Calculations on AgCd2InS4 in Cm with HSEsol yield a formation energy from the elements of -0.63 eV atom⁻¹.

With r2SCAN+rVV10, we obtain for Sc2ZrAs2Se2 in P63/mmc a formation energy from the elements of -1.54 eV atom⁻¹.

With r2SCAN+rVV10, we obtain for CaI3Tl in Cmcm a formation energy from the elements of -1.41 eV atom⁻¹.

Calculations on FeMgSnZr in F-43m with r2SCAN yield a formation energy from the elements of -0.01 eV atom⁻¹.

Calculations on Ruddlesden-Popper HfO4Sr2 with PBE0 yield a formation energy from the elements of -3.26 eV atom⁻¹.

With PBE, we obtain for KN2Ta in Pna21 a formation energy from the elements of -0.93 eV atom⁻¹.

With r2SCAN+rVV10, we obtain for RbF·2H2O in I4/mcm a formation energy from the elements of -1.53 eV atom⁻¹.

With r2SCAN+rVV10, we obtain for MgS8Sc4Tl2 in P2/m a formation energy from the elements of -1.81 eV atom⁻¹.

With r2SCAN, we obtain for N7Sc6Ta3 in R-3m a formation energy from the elements of -1.82 eV atom⁻¹.

With optB86b-vdW, we obtain for IrSeI in C2/m a formation energy from the elements of -0.14 eV atom⁻¹.

Calculations on CsFeZrTe3 in Cmcm with r2SCAN yield a formation energy from the elements of -0.89 eV atom⁻¹.

With r2SCAN+rVV10, we obtain for AgKO2 in Pmmm a formation energy from the elements of -0.82 eV atom⁻¹.

Calculations on perovskite FeTiO3 in Pnma with r2SCAN+U yield a formation energy from the elements of -2.53 eV atom⁻¹. In the lab, FeTiO3 (ilmenite, R-3) shows a formation enthalpy of -2.5522 eV/atom (298.15 K).

With r2SCAN+rVV10, we obtain for ordered SnSe0.5S0.5 in P21/m a formation energy from the elements of -0.50 eV atom⁻¹.

With r2SCANh, we obtain for HgSO4 (mercuric sulfate) in C2/c a formation energy from the elements of -1.12 eV atom⁻¹. Measurements on HgSO4 (Pmn21) find a formation enthalpy of -707.4 kJ/mol (powder, standard thermochemical table).

With r2SCAN+rVV10, we obtain for AsMg4Se4Tl in R3m a formation energy from the elements of -1.10 eV atom⁻¹.

With PBEsol, we obtain for Ga2Li15Sr2 in R-3m a formation energy from the elements of -0.07 eV atom⁻¹.

With PBE, we obtain for HN2O2V3 in P-6m2 a formation energy from the elements of -1.40 eV atom⁻¹.

With r2SCAN, we obtain for Na2CdO2 in Pna21 a formation energy from the elements of -1.33 eV atom⁻¹.

With r2SCAN, we obtain for Al3Fe2Si in Fd-3m a formation energy from the elements of -0.26 eV atom⁻¹.

With r2SCAN, we obtain for AgAs2Lu in P4/nmm a formation energy from the elements of -0.76 eV atom⁻¹.

With r2SCAN+rVV10, we obtain for Cl4I2Sr3 in P-3m1 a formation energy from the elements of -2.59 eV atom⁻¹.

With rev-vdW-DF2, we obtain for Br2IOP in P-1 a formation energy from the elements of -0.67 eV atom⁻¹.

With r2SCAN, we obtain for B2CePt2 in Fddd a formation energy from the elements of -0.68 eV atom⁻¹.

With r2SCAN, we obtain for Cm3Pd2Ga5Al4 in Immm a formation energy from the elements of -0.66 eV atom⁻¹.

Calculations on AgF6Ti in P-1 with PBE yield a formation energy from the elements of -2.52 eV atom⁻¹.

With r2SCANh, we obtain for Ag3Al2Te4I in Cm a formation energy from the elements of -0.43 eV atom⁻¹.

With r2SCAN+rVV10, we obtain for BiIO4Y4 in P4/mmm a formation energy from the elements of -3.06 eV atom⁻¹.

Calculations on AgTe2Tm in I41/amd with r2SCAN+rVV10 yield a formation energy from the elements of -0.97 eV atom⁻¹.

Calculations on ordered TiNiGe0.5Si0.5 in P-4m2 with r2SCAN yield a formation energy from the elements of -0.78 eV atom⁻¹.

With r2SCAN, we obtain for AsB2RuZr4 in I4/mcm a formation energy from the elements of -0.88 eV atom⁻¹.

With r2SCAN, we obtain for B2Ir8Lu5Os3 in Amm2 (nonmagnetic calculation) a formation energy from the elements of -0.73 eV atom⁻¹.